At the r2SCAN level, Ba₃CaMoO₇ (Cmcm) shows a volume of 16 Å³/atom.
According to r2SCAN, NaAl₂Ge (I4/mmm) has a volume of 20 Å³/atom.
According to r2SCAN+D4, LiSiON (Pca2₁) has a volume of 10 Å³/atom.
At the r2SCAN+D4 level, AlSO₂Cl₃ (P1̄) shows a volume of 22 Å³/atom. Measurements on it find a volume of 22.58 Å³/atom (168 K, diffraction).
According to LDA, KAu₂Zn₃ (P6/mmm) has a volume of 19 Å³/atom.
At the r2SCAN+rVV10 level, KSrBiIBr (P4/nmm) shows a volume of 36 Å³/atom.
According to PBEsol, palladium monotelluride (PdTe) (P6₃/mmc) has a volume of 21 Å³/atom.
At the PBE level, Pt₂BeZn (P4/mmm) shows a volume of 13 Å³/atom.
At the r2SCAN level, Ba₂LaGaO₅ (Pbcm) shows a volume of 16 Å³/atom.
At the r2SCAN level, Ca₂CuH₃ (Immm) shows a volume of 14 Å³/atom.
According to r2SCAN+rVV10, MgTiRhGa (F-43m) has a volume of 15 Å³/atom.
According to r2SCAN, NaPF6 (R-3) has a volume of 13 Å³/atom. When NaPF6 (Fm-3m) is measured, the volume is 13.79 Å³/atom (diffraction).
At the r2SCAN level, half-Heusler TiNiSi shows a volume of 14 Å³/atom. Experimentally, TiNiSi (Pnma) has a volume of 13.19 Å³/atom (diffraction).
At the r2SCAN level, cubic antiperovskite Ca₃GeO shows a volume of 21 Å³/atom. Measurements on it find a volume of 21.14 Å³/atom (diffraction).
According to HSE06, TaSbO₄ (C2/c) has a volume of 14 Å³/atom. In experiments on TaSbO4 (Pnna), the volume is 13.37 Å³/atom (diffraction).
At the r2SCAN level, HfTiCH₂ (P3m1) shows a volume of 9 Å³/atom.